Computed values

When the (001) C54 titanium disilicide surface (12.7 Å thick film) is calculated with DFT (PBEsol), the mean nearest-neighbour distance is 2.506 Å, the separation of the film's two opposite outermost atomic planes is 10.64 Å and the shortest interatomic distance d<sub>min</sub> is 2.485 Å. When ferroelectric lithium niobate (R3c) is calculated with PET-MAD-S 1.6 (machine-learned potential), the volume per atom is 11 A^3/atom. Measurements on it find a volume of 10.55 Å³/atom (diffraction). We ran PBE+D3 on the (11-20) rhombohedral BAlP<sub>2</sub> surface (R3m) (7.0 Å thick film) and found that its VBM depth below vacuum is 5.4 eV. We ran PBE+D3(BJ) on In3GaSe3S (Pm) and found that its hole effective mass m<sub>h</sub>* harmonically averaged over directions is 0.163 m_e, its shear modulus (VRH average) is 16.47 GPa, its isotropic Young's modulus in the Voigt–Reuss–Hill (VRH) scheme is 41.40 GPa and its Poisson's ratio (Hill) is 0.257. We ran rev-vdW-DF2 on an atomically thin sheet of α-tin monoselenide (number of layers: 4) (remark: doubtful) and found that its cleavage energy is 0.5 J/m^2. When a v<sub>Si</sub><sup>0</sup> center in trigonal TaSi<sub>2</sub> (tantalum disilicide) (P3<sub>2</sub>12) (27 atoms/cell) is calculated with r2SCAN meta-GGA, the N(E) within ~0.4 eV of E<sub>F</sub> is 0.278 states/eV per atom. When a neutral Br vacancy in KNaBr2F8 (I422) (24-atom cell, from the pure elements) is calculated with DFT (PBE), the energy of formation is 3.4 eV. When D022 TiAl3 (I4/mmm) is calculated with SCAN, the N(E) within ~0.4 eV of E<sub>F</sub> is 0.424 states/eV per atom. We ran PBE+D3 on an atomically thin sheet of monoclinic Ga<sub>4</sub>In<sub>2</sub>SeS<sub>5</sub> (Cm) (number of layers: 2) (remark: doubtful) and found that its VBM depth below vacuum is 5.8 eV. We ran PBE0@PBE on the (010) monoclinic HgP<sub>4</sub> surface (P2<sub>1</sub>/c) (13.0 Å thick film) and found that its computed E<sub>g</sub> is 1.7 eV. When a Se<sub>Au</sub><sup>0</sup> center in tetragonal Au<sub>2</sub>SrSe<sub>4</sub> (I4<sub>1</sub>/a) (28 atoms/cell) is calculated with DFT-LDA (remark: doubtful), the total spin magnetic moment of the cell is 0.429 μ_B and the largest single-site spin moment (m<sub>max</sub>) is 0.080 μ_B. We ran DFT (PBEsol) on hexagonal NiHI (P6<sub>3</sub>/mmc) and found that its N(E) within ~0.2 eV of E<sub>F</sub> is 0.482 states/eV per atom. We ran revPBE on triclinic Al<sub>4</sub>Ga<sub>2</sub>InScO<sub>12</sub> (P1) (remark: doubtful: it includes the strain energy of another functional's geometry) and found that its heat of formation is -2.4 eV/atom. When a (110) film of CdTe (about 14 Å thick) is calculated with optB88-vdW, the VBM depth below vacuum is 5.2 eV. We ran PET-OMat-S (machine-learned potential) on As substituting for Te (site 2 of 2) in Cd5S2SeTe2 (Cm) (1 in 6) and found that its substitution energy E<sub>sub</sub> is 1.2 eV. We ran DFT (PBEsol) on monoclinic Al<sub>3</sub>In<sub>5</sub>P<sub>2</sub>Sb<sub>6</sub> (Pm) and found that its ρ<sub>calc</sub> is 5.027 g/cm^3, its mean nearest-neighbour distance is 2.599 Å, its lattice constant a is 8.812 Å, its lattice parameter b is 4.388 Å, its cell parameter along the c axis is 12.37 Å and its cell angle beta (conventional cell) is 90.00 degrees. When the (001) surface of MgSiO3 (C2/m) (16.7 Å film) is calculated with MACE-MPA-0 (machine-learned potential), the surface energy γ is 1.4 J/m^2. We ran PBE+D3(BJ) on a v<sub>Te</sub><sup>0</sup> center in trigonal ZrSeTe (P3m1) (27 atoms/cell) and found that its mean radial displacement of the defect's first coordination shell (positive outward) is 0.271 Å and its maximum host-atom displacement Δr<sub>max</sub> is 0.277 Å. We ran SevenNet-0 (machine-learned potential) on monoclinic NbTaZr<sub>2</sub>Hf<sub>2</sub>N<sub>6</sub> (C2) and found that its heat of formation is -1.5 eV/atom. When the (100) PbFCl-type praseodymium oxychloride surface (4.0 Å thick film) is calculated with rSCAN, the electron affinity is 4.2 eV. We ran r2SCAN meta-GGA on monoclinic Pb<sub>6</sub>TeS<sub>2</sub>Se<sub>3</sub> (Cm) and found that its heat of formation is -0.6 eV/atom. We ran PBE+U on tetragonal TiHfBa<sub>6</sub>O<sub>10</sub> (I-42m) (remark: doubtful: the cell and its end members may not have kept one structure) and found that its mixing energy relative to Ba<sub>3</sub>TiO<sub>5</sub> and Ba<sub>3</sub>HfO<sub>5</sub> in the I4/mcm structure is 3.216 meV per atom. We ran SevenNet-0 (machine-learned potential) on the (10-10) 2H-CuGaO<sub>2</sub> surface (7.9 Å thick film) and found that its surface energy γ is 0.6 J/m^2. When the (11-20) surface of CdMgTe2 (P3m1) (4.6 Å film) is calculated with DFT-LDA, the VBM depth below vacuum is 6.0 eV. We ran PET-MAD-S 1.6 (machine-learned potential) on In₂AlGaP₄ (Cm) and found that its compression modulus is 71 GPa. When hexagonal Pt<sub>3</sub>Ti<sub>3</sub>GeSi<sub>2</sub> (P-62m) is calculated with DFT-LDA (remark: doubtful: it includes the strain energy of another functional's geometry), the heat of formation is -0.9 eV/atom. When an atomically thin sheet of Sn<sub>4</sub>VTaS<sub>2</sub>Se<sub>10</sub> is calculated with DFT (PBEsol), the computed E<sub>g</sub> is 0.0 eV. When monoclinic BiSnSbTe<sub>4</sub> (C2/m) is calculated with r2SCAN meta-GGA, the volume per atom is 33 A^3/atom. We ran SevenNet-0 (machine-learned potential) on the (110) quaternary Heusler AlCoFeV surface (4.0 Å thick film) and found that its surface energy γ is 2.2 J/m^2. When the (0001) phenacite-type germanium nitride surface (6.2 Å thick film) is calculated with HSE06@PBE, the computed E<sub>g</sub> (direct) is 2.303 eV. When a neutral Ti vacancy in cubic SrTiO3 (Pm-3m) (35-atom cell) is calculated with vdW-DF-cx, the total spin magnetic moment of the cell is 3.998 μ_B and the largest single-site spin moment (m<sub>max</sub>) is 0.398 μ_B. When a Br<sub>i</sub><sup>0</sup> center in cubic rubidium hexabromotellurate (36 atoms/cell) is calculated with r2SCAN meta-GGA, the total spin magnetic moment of the cell is 1 μ_B and the largest single-site spin moment (m<sub>max</sub>) is 0.395 μ_B.